DFT results

A15 IrV3, -1.2% biaxial strain in the (110) plane
functional: r2SCAN meta-GGA
density ρ: 10.76 g/cm^3
⟨dNN⟩: 2.434 angstrom
distance from vanadium to the closest atom in its first coordination shell: 2.352 angstrom
d_max from V to its first coordination shell: 2.931 angstrom
lattice strain Δd/d0 of the (110) planes: 0.999 %

Pd-Cu-Sn compound Pd3Cu3Sn2 (Pmmm, #47)
functional: DFT (PBEsol)
density ρ: 10.51 g/cm^3
⟨dNN⟩: 2.705 angstrom
a: 3.836 angstrom
b-axis length: 3.965 angstrom
c-axis lattice parameter: 7.762 angstrom
average of the 12 shortest interatomic distances from the Pd site: 2.763 angstrom

Sb3P5O14 (P-1, #2)
functional: DFT (PBEsol)
density ρ: 3.530 g/cm^3
⟨dNN⟩: 1.718 angstrom
a: 6.518 angstrom
b-axis length: 6.725 angstrom
c-axis lattice parameter: 8.206 angstrom
mean radius of the first coordination shell around the phosphorus site: 2.233 angstrom

Sn3S2Te (P-3m1, #164)
functional: r2SCAN meta-GGA
density ρ: 5.635 g/cm^3
⟨dNN⟩: 2.979 angstrom
a: 4.245 angstrom
c-axis lattice parameter: 20.69 angstrom
average of the 6 shortest interatomic distances from the Sn site: 3.000 angstrom

BaLa2CaS5 (barium lanthanum calcium sulfide) (I4/mcm, #140)
functional: r2SCAN meta-GGA
density ρ: 4.248 g/cm^3
⟨dNN⟩: 2.772 angstrom
a: 8.064 angstrom
c-axis lattice parameter: 14.80 angstrom
average of the 4 shortest interatomic distances from the Ca site: 2.570 angstrom

Y2Se3 (Ia-3)
functional: r2SCAN meta-GGA
density ρ: 4.735 g/cm^3
⟨dNN⟩: 2.856 angstrom
a: 13.25 angstrom
average of the 4 shortest interatomic distances from the Se site: 2.866 angstrom
measured: Y2Se3 (Fddd): density = 5.13 g/cm³

AlB4NP4 (R3m, #160)
functional: r2SCAN meta-GGA
density ρ: 2.882 g/cm^3
⟨dNN⟩: 1.901 angstrom
a: 3.197 angstrom
c-axis lattice parameter: 40.64 angstrom
average of the 4 shortest interatomic distances from the Al site: 2.257 angstrom

HfVCr2N2 (hafnium vanadium chromium nitride) (Amm2, #38)
functional: DFT (PBEsol)
density ρ: 9.064 g/cm^3
⟨dNN⟩: 1.966 angstrom
a: 2.889 angstrom
b-axis length: 6.386 angstrom
c-axis lattice parameter: 7.178 angstrom
average of the 3 shortest interatomic distances from the Cr site: 1.931 angstrom

BaSrNb2O6 (barium strontium niobium oxide) (Fm-3m, #225)
functional: r2SCAN meta-GGA
density ρ: 6.242 g/cm^3
⟨dNN⟩: 2.203 angstrom
a: 8.139 angstrom
average of the 6 shortest interatomic distances from the Nb site: 2.035 angstrom

SrTiNiAs2 (C2)
functional: r2SCAN meta-GGA
density ρ: 5.590 g/cm^3
⟨dNN⟩: 2.585 angstrom
a: 5.689 angstrom
b-axis length: 16.89 angstrom
c-axis lattice parameter: 6.988 angstrom
interaxial angle β in the conventional cell: 114.0 deg

V-Ga compound VGa2 (Fddd, #70)
functional: r2SCAN meta-GGA
density ρ: 6.213 g/cm^3
⟨dNN⟩: 2.600 angstrom
a: 5.137 angstrom
b-axis length: 8.961 angstrom
c-axis lattice parameter: 17.68 angstrom
average of the 15 shortest interatomic distances from the Ga site: 3.121 angstrom

PtZr2SiGe (I4/m, #87)
functional: r2SCAN meta-GGA
density ρ: 9.185 g/cm^3
⟨dNN⟩: 2.556 angstrom
a: 9.150 angstrom
c-axis lattice parameter: 8.262 angstrom
average of the 15 shortest interatomic distances from the Zr site: 3.086 angstrom

Ba3Ga4Ge2 (barium gallium germanide) (C2/m, #12)
functional: r2SCAN meta-GGA
density ρ: 5.488 g/cm^3
⟨dNN⟩: 2.845 angstrom
a: 12.72 angstrom
b-axis length: 4.372 angstrom
c-axis lattice parameter: 9.107 angstrom
interaxial angle β in the conventional cell: 92.12 deg

MgBi2N (magnesium bismuth nitride) (P63/mmc, #194)
functional: r2SCAN meta-GGA
density ρ: 8.608 g/cm^3
⟨dNN⟩: 2.739 angstrom
a: 3.482 angstrom
c-axis lattice parameter: 16.77 angstrom
average of the 3 shortest interatomic distances from the Bi site: 2.550 angstrom

Ba-Au-Al compound BaAu2Al2 (C2/m, #12), at 0.5 GPa
functional: r2SCAN meta-GGA
density ρ: 8.382 g/cm^3
⟨dNN⟩: 2.803 angstrom
closest interatomic contact involving gold: 2.619 angstrom

MgAuZn2Ge (magnesium gold zinc germanide) (I4mm, #107)
functional: DFT (PBEsol)
density ρ: 8.085 g/cm^3
⟨dNN⟩: 2.588 angstrom
a: 3.816 angstrom
c-axis lattice parameter: 11.98 angstrom
average of the 16 shortest interatomic distances from the Mg site: 3.269 angstrom

Si5Ge6C (P3m1, #156)
functional: r2SCAN meta-GGA
density ρ: 4.095 g/cm^3
⟨dNN⟩: 2.295 angstrom
a: 3.829 angstrom
c-axis lattice parameter: 18.78 angstrom
average of the 4 shortest interatomic distances from the Si site: 2.357 angstrom

Na3AsS4 (I-43m)
functional: HSE06 hybrid DFT
density ρ: 2.541 g/cm^3
⟨dNN⟩: 2.444 angstrom
a: 7.085 angstrom
average of the 4 shortest interatomic distances from the Na site: 2.895 angstrom

Zn5BeS4Te2 (P3m1, #156)
functional: r2SCAN meta-GGA
density ρ: 4.637 g/cm^3
⟨dNN⟩: 2.344 angstrom
a: 3.924 angstrom
c-axis lattice parameter: 19.31 angstrom
average of the 4 shortest interatomic distances from the Zn site: 2.422 angstrom

In2O3 (indium oxide) (C2/m, #12)
functional: r2SCAN meta-GGA
density ρ: 7.486 g/cm^3
⟨dNN⟩: 2.139 angstrom
a: 13.70 angstrom
b-axis length: 3.310 angstrom
c-axis lattice parameter: 8.315 angstrom
interaxial angle β in the conventional cell: 101.5 deg
measured: In2O3 (bixbyite, Ia-3): density = 7.12 g/cm³ (theoretical density from X-ray cell)

Y-Au-Hg compound YAu4Hg2 (I4/mmm, #139)
functional: r2SCAN meta-GGA
density ρ: 14.79 g/cm^3
⟨dNN⟩: 2.839 angstrom
a: 7.208 angstrom
c-axis lattice parameter: 5.523 angstrom
average of the 10 shortest interatomic distances from the Hg site: 2.914 angstrom

Fe-Pt-Pd compound Fe3Pt2Pd3 (P-4m2, #115)
functional: r2SCAN meta-GGA
density ρ: 12.83 g/cm^3
⟨dNN⟩: 2.694 angstrom
a: 3.830 angstrom
c-axis lattice parameter: 7.735 angstrom
average of the 12 shortest interatomic distances from the Pd site: 2.720 angstrom

MoSnSe4 (Imm2)
functional: r2SCAN+rVV10
density ρ: 5.981 g/cm^3
⟨dNN⟩: 2.606 angstrom
a: 3.671 angstrom
b-axis length: 5.383 angstrom
c-axis lattice parameter: 14.91 angstrom
average of the 8 shortest interatomic distances from the Mo site: 2.699 angstrom

CsLaAs (cesium lanthanum arsenide) (Imm2, #44)
functional: r2SCAN meta-GGA
density ρ: 5.252 g/cm^3
⟨dNN⟩: 3.135 angstrom
a: 4.505 angstrom
b-axis length: 5.856 angstrom
c-axis lattice parameter: 16.62 angstrom
mean radius of the first coordination shell around the cesium site: 3.834 angstrom

ZrVPd2Si4 (zirconium vanadium palladium silicide) (Pmmm, #47)
functional: DFT (PBEsol)
density ρ: 6.822 g/cm^3
⟨dNN⟩: 2.596 angstrom
a: 4.141 angstrom
b-axis length: 4.163 angstrom
c-axis lattice parameter: 6.598 angstrom
average of the 7 shortest interatomic distances from the V site: 2.545 angstrom

scheelite-type LaAsO4
functional: HSE06 hybrid DFT
density ρ: 5.785 g/cm^3
⟨dNN⟩: 1.832 angstrom
a: 5.187 angstrom
c-axis lattice parameter: 11.86 angstrom
average of the 4 shortest interatomic distances from the As site: 1.698 angstrom
measured: a = 5.169 Å (X-ray diffraction)

CaCu4P2 (calcium copper phosphide) (Cmmm, #65)
functional: r2SCAN meta-GGA
density ρ: 5.896 g/cm^3
⟨dNN⟩: 2.417 angstrom
a: 3.882 angstrom
b-axis length: 13.27 angstrom
c-axis lattice parameter: 3.895 angstrom
mean radius of the first coordination shell around the copper site: 2.552 angstrom

La5SeP4 (R-3m, #166)
functional: r2SCAN meta-GGA
density ρ: 5.310 g/cm^3
⟨dNN⟩: 2.997 angstrom
a: 4.293 angstrom
c-axis lattice parameter: 52.74 angstrom
average of the 6 shortest interatomic distances from the La site: 3.040 angstrom

Hf-Cr-Al compound HfCrAl6 (P4/mmm, #123)
functional: DFT (PBEsol)
density ρ: 5.236 g/cm^3
⟨dNN⟩: 2.721 angstrom
a: 3.848 angstrom
c-axis lattice parameter: 8.402 angstrom
average of the 12 shortest interatomic distances from the Hf site: 2.866 angstrom

TaW6Co (P4/mmm)
functional: r2SCAN meta-GGA
density ρ: 17.79 g/cm^3
⟨dNN⟩: 2.723 angstrom
a: 4.469 angstrom
c-axis lattice parameter: 6.276 angstrom
average of the 8 shortest interatomic distances from the Co site: 2.715 angstrom

Sc-Pt-Cu compound Sc2PtCu2 (I4/mmm, #139)
functional: r2SCAN meta-GGA
density ρ: 8.549 g/cm^3
⟨dNN⟩: 2.681 angstrom

Rb2UO4 (rubidium uranium oxide) (Cmmm, #65)
functional: r2SCAN meta-GGA
density ρ: 4.702 g/cm^3
⟨dNN⟩: 2.276 angstrom
a: 8.525 angstrom
b-axis length: 11.04 angstrom
c-axis lattice parameter: 3.548 angstrom
average of the 6 shortest interatomic distances from the Rb site: 2.892 angstrom